First-principles data

Mo1 S1 Te1 (R3m) (+3% biaxial strain in the (0001) plane) was studied in GW (G0W0 from PBE), where its computed smallest direct gap equals 1.495 eV.
Within HSE06@PBE, Ge3 N8 Pb1 Si2 (Pm) is found to have a computed smallest direct gap of 2.452 eV.
Within MACE-MPA-0 (machine-learned potential), Ge1 Si3 (C2) is found to have a formation energy of 0.15 eV per atom.
Within PET-MAD-S 1.6+D3(BJ) (machine-learned potential), Br1 Ca2 Cl1 H2 (P4mm) (-3% biaxial strain in the (001) plane) is found to have a volume of 17.7 Å³ per atom.
Within PET-OMAD-S (machine-learned potential), Ge3 Sn1 Te4 (P4/mmm) is found to have a formation energy of -0.13 eV per atom.
Pb1 S3 Sn1 (R3m) (+2.4% biaxial strain in the (0001) plane, other dimensions held) was studied in rev-vdW-DF2, where its mean distance to the nearest neighbour equals 2.684 Å, its shortest distance from Sn to its first shell of neighbours equals 2.653 Å and its longest distance from Sn to its first shell of neighbours equals 2.705 Å.
Mg3 S4 Zn1 (Pm-3m) (-2.25% biaxial strain in the (001) plane, other dimensions held) was studied in RPBE (remark: without LO-TO splitting), where its highest zone-center phonon frequency equals 330 cm⁻¹.
Li2 O4 W1 (Fd-3m) (+2.4% biaxial strain in the (001) plane, other dimensions held) was studied in HSE06@PBE, where its computed smallest direct gap equals 6.508 eV.
AuSbPF (P3m1) was studied in PBE+D3(BJ), where its density of states within about 0.2 eV of the Fermi level equals 0.310 states/eV per atom.
Within DFT-PBE, Hf1 Se4 Zr1 (P-4m2) is found to have a density of 6.735 g/cm³, a mean distance to the nearest neighbour of 2.686 Å, a lattice constant a of 4.629 Å, a lattice constant c of 6.737 Å and a mean distance from the Se site to its 2 nearest neighbours of 2.686 Å.
Experimentally, unstrained Hf1 O2 (P21/c) has a volume of 11.53 Å³/atom (diffraction). Within vdW-DF2, Hf1 O2 (C2/m) (-0.8% biaxial strain in the (100) plane) is found to have a volume of 15.2 Å³ per atom.
Experiment gives CuGaSe2 (I-42d) a bulk modulus of 71 GPa (chalcopyrite). Within DFT-PBEsol, chalcopyrite CuGaSe2 is found to have a bulk modulus of 72 GPa.
C3 Si7 (I-4m2) was studied in PET-OMat-S (machine-learned potential) (remark: without LO-TO splitting), where its highest zone-center phonon frequency equals 795 cm⁻¹.
Mo1 S4 W1 (P-6m2) (at 1.5 GPa) was studied in DFT (LDA), where its mean electronic relative permittivity equals 12.82.
Within DFT-r2SCAN, Ba1 O6 Sr1 Zr2 (Pmm2) (-1.5% uniaxial strain along [010], other dimensions held) (remark: doubtful: the result may have an error that comes from the set-up or the analysis) is found to have a mean electron effective mass of 0.54 electron masses.
Al1 C2 Mo1 Ti2 (P6_3mc) was studied in DFT (LDA) (remark: doubtful: it includes the strain energy of another functional's geometry), where its formation energy equals -0.70 eV per atom.